Formula; Space group; Case; Functional; Result; measured
orthorhombic EuGa2Se4; Fddd; -; vdW-DF2; "a 13.334 Å; unit-cell parameter b 22.112 Å; c 22.219 Å"; a = 12.736, b = 21.336, c = 21.579 Å (diffraction, on the paper's own axes)
CdI2-type VCl2; -; -; PBE0; calculated band-gap energy 5.13 eV; -
monoclinic Li2MoO3(TeO3); P21/c; geometry: r2SCAN; HSE06 with spin-orbit coupling; calculated minimum vertical gap between the valence and conduction bands 4.31 eV; -
delta-Ni2Si; -; -; r²SCANh, Reuss's bound, as under hydrostatic pressure; bulk modulus K 189 GPa; bulk modulus 147 GPa (Pbnm, third-order Birch-Murnaghan fit to 75 GPa, X-ray diffraction)
sinoite (Si2ON2); -; -; optB88-vdW; heat of formation -1.74 eV atom⁻¹; formation enthalpy -925 kJ/mol (sinoite, 298.15 K)
huntite-type GdFe3(BO3)4; -; -; HSEsol, Reuss's bound, as under hydrostatic pressure; bulk modulus K 183 GPa; -
orthorhombic SmBiW2O9; Pnma; -; optB88-vdW; mean atomic volume 14.3 A^3/atom; volume 14.09 Å³/atom (293 K, diffraction)
hexagonal Sc5Sn3; P63/mcm; -; LAK; "a 8.514 Å; c 6.137 Å"; a = 8.35, c = 6.055 Å (diffraction)